Simulation summary

r²SCAN+SOC gives Rh4Zn3Sn in I4/mmm, No. 139 a formation energy of -0.52 eV per atom.

r²SCAN gives KTlCdZrS4 in I222, No. 23 (remark: doubtful) a hole mass (harmonic mean over directions) of 0.925 m_e.

AM05 gives LiRuPb2O6 in R3, No. 146 (remark: doubtful: it includes the strain energy of another functional's geometry) a formation energy of -1.26 eV per atom.

HSE06 predicts that LaAgSbF in P4/nmm (-1% uniaxial strain along [001]) has a calculated smallest direct gap of 0.272 eV.

AM05 gives Sc5PdAl4 in P4/mmm (remark: doubtful) a density of states within about 0.2 eV of the Fermi level of 0.409 states/eV per atom.

PET-MAD-S 1.6 (machine-learned potential) predicts that Nb2Sn in I4/mmm (remark: without LO-TO splitting) has a highest zone-center phonon of 192 cm⁻¹.

rev-vdW-DF2 gives S in P3221 (remark: doubtful: it relaxed to a cell whose proportions differ from the given one's by over 8%) a volume of 23.4 Å³ per atom. In experiments on S (Fddd), the volume is 25.52 Å³/atom (diffraction).

LDA gives W2Re2S5Te3 in P3m1, No. 156 (+1% biaxial strain in the (0001) plane) a calculated band gap of 0.00 eV.